[GGA-PBEsol] CdRh2O4 in Fd-3m: energy of formation = -0.88 eV/atom
[r²SCAN] Mn2RuGe in I-4m2: energy of formation = -0.29 eV/atom
[vdW-DF-cx] FeGa2S4 in P-3m1: energy of formation = -0.62 eV/atom
[r²SCAN] Pt1 Sn1 Zr6 in Pm-3: energy of formation = -0.51 eV/atom
[r²SCAN] Au1 In2 Ni1 in P-3m1: energy of formation = -0.22 eV/atom
[r²SCAN] orthorhombic Y2W3O12 in Pbcn: energy of formation = -2.85 eV/atom; vs measured: formation enthalpy = -4740 kJ/mol
[r²SCAN] Ca2 Cu3 Rh1 in R-3m: energy of formation = -0.26 eV/atom
[r²SCAN] Al1 C1 Y1 in Cmcm: energy of formation = -0.51 eV/atom
[r²SCAN] ordered Hf0.5Ti0.5O2 in P-1: energy of formation = -3.55 eV/atom; vs measured: HfTiO4 (orthorhombic alpha-PbO2 type, disordered, Pbcn): formation enthalpy = -2034 kJ/mol (powder, 298 K, oxide-melt solution calorimetry with tabulated oxide enthalpies)
[r²SCAN] O4 Pr1 Ta1 in P2_1/c: energy of formation = -3.46 eV/atom
[r2SCAN+U] Co9 Cu3 O16 in C222: energy of formation = -1.15 eV/atom
[HSE] Al1 Ga7 La8 O24 in P-1: energy of formation = -2.88 eV/atom
[r²SCAN] Ca2 Cd1 N2 in I4/mmm: energy of formation = -0.68 eV/atom
[r2SCANh] Ag8 Ge4 S7 Se4 Te1 in P1: energy of formation = -0.29 eV/atom
[r²SCAN] Cu1 F1 Se1 Sr1 in P4/nmm: energy of formation = -2.26 eV/atom
[r²SCAN] As1 Ge1 P1 Zn1 in Cc: energy of formation = -0.26 eV/atom
[HSE] Ag2 Ga2 S1 Se3 in C2: energy of formation = -0.59 eV/atom
[r2SCANh] Al6 Ga16 In8 O48 Pb1 Si1 in C2, NSP calculation: energy of formation = -2.21 eV/atom
[r²SCAN] Ni2 Zn9 Zr3 in Immm: energy of formation = -0.31 eV/atom
[r²SCAN] P64 Ta1 V15 in C2: energy of formation = -0.44 eV/atom
[r2SCAN+rVV10] ReAl31Sb8As24 in R3m: energy of formation = -0.42 eV/atom
[r2SCAN+rVV10] MgIn2S4 in Fd-3m: energy of formation = -1.06 eV/atom
[r²SCAN] Co4 Ga3 Pb1 in R-3m: energy of formation = 0.10 eV/atom
[r²SCAN] Mn1 Ni7 in P4/mmm: energy of formation = -0.09 eV/atom
[r2SCAN+rVV10] As1 Ga3 Te3 in Cm: energy of formation = -0.38 eV/atom
[r²SCAN] Ag7 Al8 S16 Tl1 in I-4: energy of formation = -0.90 eV/atom
[r²SCAN] Ir1 Mg1 Si1 in Pnma: energy of formation = -0.76 eV/atom
[r²SCAN] orthorhombic CaBi2Nb2O9: energy of formation = -2.50 eV/atom
[r²SCAN] Al2 In1 Pd5 in I4/mmm: energy of formation = -0.76 eV/atom
[r²SCAN] Cu1 Ge2 Zr1 in P4/nmm: energy of formation = -0.51 eV/atom
[r²SCAN] O7 Ra3 Sn2 in I4/mmm: energy of formation = -2.44 eV/atom
[r²SCAN] rhombohedral perovskite PrAlO3: energy of formation = -3.58 eV/atom